{"compound": "GeF2", "space_group": "Pnma", "system": "+3% biaxial strain in the (010) plane", "method": "PBE+D3(BJ)", "strain energy per atom [meV atom⁻¹]": 0.769, "average in-plane stress (σxx + σyy)/2 (tensile > 0) [GPa]": 0.692}
{"compound": "ordered AlP0.25As0.25Sb0.5", "space_group": "R3m, No. 160", "method": "GGA-PBE", "unit cell dimension a [Å]": 4.188, "c [Å]": 41.17, "D_calc [g cm⁻³]": 3.644, "mean nearest-neighbour (NN) spacing [Å]": 2.516}
{"compound": "ordered Cs0.5Rb0.5Cl", "space_group": "R-3m, No. 166", "method": "PBE+D3", "polycrystalline shear modulus in the Voigt-Reuss-Hill approximation [GPa]": 6.32, "Young's modulus (Voigt–Reuss–Hill average) [GPa]": 16.09, "elastic tensor component C11 [GPa]": 19.68, "elastic tensor component C12 [GPa]": 6.58, "elastic tensor component C13 [GPa]": 9.06}
{"compound": "elemental selenium", "space_group": "P3_121, No. 152", "system": "+3% equibiaxial strain in (0001)", "method": "PBE+D3(BJ)", "remark": "doubtful", "low-frequency dielectric constant": 19.6, "lab value": "unstrained Se (hexagonal (grey, metallic), P3121): static permittivity = 8.5 (at 3.3 cm wavelength)"}
{"compound": "ReSTe", "space_group": "P6_3mc, No. 186", "method": "r2SCAN+D3(BJ)-ATM+SOC", "N(E) within ~0.2 eV of EF [states/eV per atom]": 0.775, "polycrystalline shear modulus in the Voigt-Reuss-Hill approximation [GPa]": 21.49, "Young's modulus (Voigt–Reuss–Hill average) [GPa]": 54.60, "elastic tensor component C11 [GPa]": 88.03, "elastic tensor component C12 [GPa]": 14.80, "elastic tensor component C13 [GPa]": 27.39}
{"compound": "RuCoAl2", "space_group": "P4/mmm, No. 123", "method": "revPBE", "ΔEf [eV atom⁻¹]": -0.60}
{"compound": "wurtzite CdS", "space_group": "P63mc", "system": "+1.2% biaxial strain in the (0001) plane", "method": "Stillinger-Weber (force field)", "strain energy per atom [meV atom⁻¹]": 3.034, "average in-plane stress (σxx + σyy)/2 (tensile > 0) [GPa]": 1.601}
{"compound": "RuCoSi4", "space_group": "R-3m, No. 166", "method": "LDA", "remark": "doubtful: it includes the strain energy of another functional's geometry", "ΔEf [eV atom⁻¹]": -0.45}
{"compound": "CoZnO2", "space_group": "Cm, No. 8", "system": "-3% equibiaxial strain in (001)", "method": "GGA-PBEsol", "magnetic moment [Bohr magnetons per atom]": 0.75}
{"compound": "Ni2Sn", "space_group": "P6_3/mmc, No. 194", "system": "under 10 GPa pressure", "method": "SCAN", "N(E) within ~0.2 eV of EF [states/eV per atom]": 0.547}
{"compound": "ordered Hf0.25Ti0.75O2", "space_group": "C2/m, No. 12", "system": "under uniaxial strain of +1.5% in the [010] direction", "method": "PET-MAD-S 1.6 (machine-learned potential)", "strain energy per atom [meV atom⁻¹]": 2.743, "tension-positive uniaxial stress [GPa]": 5.344}
{"compound": "InGaAlP3", "space_group": "P3m1, No. 156", "method": "GGA-PBEsol", "remark": "doubtful", "low-frequency dielectric constant": 12.5}
{"compound": "TaCr3O8", "space_group": "Pc, No. 7", "method": "PBE+U", "unit cell dimension a [Å]": 4.456, "b-axis length [Å]": 5.831, "c [Å]": 9.998, "lattice angle β of the conventional cell [°]": 90.20}
{"compound": "CoPtNi6", "space_group": "Fm-3m, No. 225", "method": "r²SCAN", "remark": "doubtful: it includes the strain energy of another functional's geometry", "ΔEf [eV atom⁻¹]": -0.04}
{"compound": "Ge2SiN4", "space_group": "I-42d", "system": "-1.5% uniaxial strain along [100]", "method": "MACE-MPA-0+D3(BJ) (machine-learned potential)", "V/N [Å^3/atom]": 10.8}
{"compound": "FeSi-type chromium monosilicide", "method": "r²SCAN", "V/N [Å^3/atom]": 11.8, "lab value": "volume = 12.33 Å³/atom (diffraction)"}
{"compound": "PtSeTe", "space_group": "P3m1, No. 156", "method": "optB88-vdW", "N(E) within ~0.2 eV of EF [states/eV per atom]": 0.318, "avg. Fermi velocity vF [10⁵ m/s]": 4.736}
{"compound": "ordered Ni3Ga0.5Al0.5", "space_group": "P4/mmm, No. 123", "system": "+3% equibiaxial strain in (001)", "method": "GGA-PBEsol", "V/N [Å^3/atom]": 11.1}
{"compound": "Mn6RuPtN2", "space_group": "P4/mmm, No. 123", "system": "+1.5% biaxial (001) strain at constant perpendicular cell length", "method": "GGA-PBEsol", "remark": "doubtful", "calculated band gap [eV]": 0.00}
{"compound": "SnAg2Cd", "space_group": "Fm-3m", "system": "at 12 GPa", "method": "GGA-PBEsol", "remark": "doubtful", "avg. Fermi velocity vF [10⁵ m/s]": 10.27}
{"compound": "yttrium monoaluminate", "space_group": "R-3c, No. 167", "method": "AM05", "calculated band gap [eV]": 5.08}
{"compound": "ZrSi2O6", "space_group": "C2, No. 5", "method": "HSE06@PBE", "calculated min. direct gap [eV]": 7.100}
{"compound": "ordered TaTiSi1.5Ge0.5", "space_group": "Pm, No. 6", "method": "PET-OMat-S (machine-learned potential)", "remark": "without LO-TO splitting", "highest optical phonon frequency at Γ [cm-1]": 393}
{"compound": "titanium(IV) oxide(B)", "space_group": "C2/m, No. 12", "system": "under uniaxial strain of +2% in the [010] direction", "method": "Buckingham (force field)", "V/N [Å^3/atom]": 12.1, "lab value": "unstrained TiO2 (P42/mnm): volume = 10.39 Å³/atom (300 K, diffraction)"}
{"compound": "CdHgZn2S4", "space_group": "P3m1", "system": "at 4 GPa", "method": "GGA-PBE", "lowest q = 0 optical phonon frequency ν_opt (minus sign if imaginary) [cm-1]": 20.85}
{"compound": "CoSeO4F", "space_group": "C2/c, No. 15", "method": "r²SCAN", "magnetic moment [Bohr magnetons per atom]": 0.00}
{"compound": "CrMoN2", "space_group": "P-6m2", "method": "MACE-MPA-0 (machine-learned potential)", "remark": "not the ground state", "ΔEf [eV atom⁻¹]": -0.26}
{"compound": "MnFePd6", "space_group": "P4/mmm, No. 123", "method": "optB86b-vdW", "magnetic moment [Bohr magnetons per atom]": 1.09}
{"compound": "HfTi5C3N3", "space_group": "Cm, No. 8", "method": "GFN1-xTB (tight binding)", "remark": "without LO-TO splitting", "highest optical phonon frequency at Γ [cm-1]": 651}
{"compound": "ordered PbSe0.6Te0.4", "space_group": "C2/m, No. 12", "system": "-1.6% equibiaxial strain in (0001)", "method": "GFN1-xTB (tight binding)", "V/N [Å^3/atom]": 27.3}
{"compound": "lead silicofluoride", "space_group": "R-3, No. 148", "system": "+0.5% equibiaxial strain in (10-10)", "method": "SevenNet-0 (machine-learned potential)", "V/N [Å^3/atom]": 15.8}
{"compound": "V3NbS4Se4", "space_group": "P-6m2", "method": "PBE+D3(BJ)", "magnetic moment [Bohr magnetons per atom]": 0.22}